Computed values

When Ge2Bi2Te5 (P-3m1) is measured, the formation enthalpy is -210 kJ/mol (powder, 298 K, EMF of concentration cells).
Task: estimate the r2SCAN result for Ge2Bi2Te5 (Cm, No. 8).
Answer: ΔH_f -0.10 eV atom⁻¹

Task: estimate the PET-OMAD-S (machine-learned potential) result for indium gallium nitride (InGaN2) (P3m1, No. 156).
Answer: ΔH_f -0.24 eV atom⁻¹

Q: What does LAK give for NbSi7C4Ge4 (P3m1, No. 156) (remark: doubtful: it includes the strain energy of another functional's geometry)?
A: The ΔH_f is 0.31 eV atom⁻¹.

Q: What does r2SCAN+D3(BJ) give for BiSbS3 (Cm, No. 8) (remark: doubtful: it includes the strain energy of another functional's geometry)?
A: The ΔH_f is -0.37 eV atom⁻¹.

Q: What does PET-OMAD-S (machine-learned potential) give for tantalum molybdenum titanium silicide (Ta2MoTiSi4) (Pmm2, No. 25)?
A: The ΔH_f is -0.40 eV atom⁻¹.

In experiments on PbTiO3 (P4mm), the formation enthalpy is -1145.2 kJ/mol (tetragonal, 298 K).
Task: estimate the PBEsol result for tetragonal PbTiO3.
Answer: ΔH_f -2.42 eV atom⁻¹

Q: What does SevenNet-0+D3(BJ) (machine-learned potential) give for K3NaS2O8 (P-3m1)?
A: The ΔH_f is -2.02 eV atom⁻¹.

Q: What does MS2 give for Sb2Se5 (Fdd2, No. 43) (remark: doubtful: it includes the strain energy of another functional's geometry)?
A: The ΔH_f is -0.07 eV atom⁻¹.

Task: estimate the PBEsol result for lanthanum bismuth aluminum oxide (LaBiAl2O6) (P4/nbm, No. 125).
Answer: ΔH_f -2.77 eV atom⁻¹

Task: estimate the MACE-MPA-0 (machine-learned potential) result for lead zinc sulfide (Pb2ZnS3) (I4/mmm, No. 139).
Answer: ΔH_f -0.48 eV atom⁻¹

Task: estimate the PBE result for Ag2BC2 (I4/mmm).
Answer: ΔH_f 1.16 eV atom⁻¹

Q: What does LDA give for PbHg4SeTe4 (R3m, No. 160)?
A: The ΔH_f is -0.12 eV atom⁻¹.

Experimentally, GaPO4 (trigonal, P3121) has a formation enthalpy of -1413 kJ/mol, or -2.441 eV/atom.
Q: What does PBE give for GaPO4 (I-4)?
A: The ΔH_f is -2.13 eV atom⁻¹.

Task: estimate the optB88-vdW result for PtSiCSn (P3m1) (remark: doubtful: it includes the strain energy of another functional's geometry).
Answer: ΔH_f 0.13 eV atom⁻¹

Q: What does RPBE give for lead zirconium tin oxide (Pb2ZrSnO6) (P4/mmm, No. 123)?
A: The ΔH_f is -1.77 eV atom⁻¹.

Q: What does MACE-MPA-0 (machine-learned potential) give for barium manganese germanide (BaMnGe) (P4/nmm, No. 129) (remark: doubtful: it relaxed to a cell whose proportions differ from the given one's by over 8%)?
A: The ΔH_f is -0.28 eV atom⁻¹.

Q: What does PBE give for CSi3O8 (C2/m, No. 12)?
A: The ΔH_f is -1.73 eV atom⁻¹.

Q: What does PET-OMAD-S+D3(BJ) (machine-learned potential) give for Ga2AlPAs2 (I-4m2, No. 119)?
A: The ΔH_f is -0.33 eV atom⁻¹.

Task: estimate the r2SCAN result for GeSi3 (C2, No. 5).
Answer: ΔH_f 0.19 eV atom⁻¹

Task: estimate the PBE result for lanthanum lutetium fluoride (LaLuF6) (P2/m, No. 10).
Answer: ΔH_f -4.08 eV atom⁻¹

Q: What does r2SCAN give for HfSiC2 (P63mc, No. 186) (remark: doubtful: it includes the strain energy of another functional's geometry)?
A: The ΔH_f is -0.19 eV atom⁻¹.

Q: What does MACE-MPA-0 (machine-learned potential) give for SnGe2S3 (P4/mmm, No. 123)?
A: The ΔH_f is -0.25 eV atom⁻¹.

Q: What does PBEsol give for Fe2CoPd2 intermetallic (I4mm, No. 107) (remark: doubtful)?
A: The ΔH_f is 0.00 eV atom⁻¹.

Q: What does PBEsol give for Na3AsS3 (R3c)?
A: The ΔH_f is -0.85 eV atom⁻¹.

Task: estimate the LDA result for yttrium gallium lead arsenide (Y2GaPb2As) (Amm2, No. 38) (remark: doubtful: it includes the strain energy of another functional's geometry).
Answer: ΔH_f -0.55 eV atom⁻¹

Q: What does SevenNet-l3i5+D3(BJ) (machine-learned potential) give for barium strontium titanium oxide (Ba2SrTi3O9) (P4mm, No. 99)?
A: The ΔH_f is -3.20 eV atom⁻¹.

Task: estimate the PBE result for FeIr2In7 (Fmm2).
Answer: ΔH_f -0.04 eV atom⁻¹

Q: What does r2SCAN give for lanthanum lutetium aluminum oxide (LaLuAl2O6) (P-3m1, No. 164)?
A: The ΔH_f is -3.39 eV atom⁻¹.

Q: What does PBE give for PbSe2O5 (P21/c, No. 14)?
A: The ΔH_f is -0.72 eV atom⁻¹.

Task: estimate the LDA result for HfNiGe2Si2 (F222, No. 22) (remark: doubtful: it includes the strain energy of another functional's geometry).
Answer: ΔH_f -0.12 eV atom⁻¹

Task: estimate the r2SCAN result for barium strontium hafnium oxide (BaSrHf2O6) (Amm2, No. 38) (remark: doubtful: it includes the strain energy of another functional's geometry).
Answer: ΔH_f -3.57 eV atom⁻¹

When Zn2SiO4 (R-3) is measured, the formation enthalpy is -1636.7 kJ/mol (298 K).
Task: estimate the SevenNet-0+D3(BJ) (machine-learned potential) result for Zn2SiO4 (I-42d, No. 122).
Answer: ΔH_f -2.09 eV atom⁻¹